Computed values

SrCaMg4 (P63mc), -3% biaxial strain in the (0001) plane
functional: PET-OMat-S (machine-learned potential)
volume: 28 Å³ per atom

Sc2Ti2O7 (C2/m), +0.75% biaxial strain in the (010) plane
functional: PET-OMat-S (machine-learned potential)
volume: 14 Å³ per atom

TiSiO4 (I41md), at 6 GPa
functional: rigid-ion Morse (force field)
volume: 9 Å³ per atom

Ga2TeSe (P-6m2), P-6m2 order with 35% unlike pairs
functional: PBE+D3(BJ)
volume: 27 Å³ per atom

cubic CdF2
functional: r²SCAN
volume: 13 Å³ per atom
observed: volume = 13.03 Å³/atom (diffraction)

Cu3Au-type PtNi3
functional: GGA-PBE
volume: 12 Å³ per atom

Cu2AsCl (P-6m2), at 2 GPa
functional: LDA
volume: 18 Å³ per atom

cubic SrTiO3 (Pm-3m), +1.5% biaxial strain in the (111) plane
functional: PET-OMAD-S (machine-learned potential)
volume: 12 Å³ per atom
observed: unstrained SrTiO3 (Pm-3m): volume = 11.91 Å³/atom (diffraction)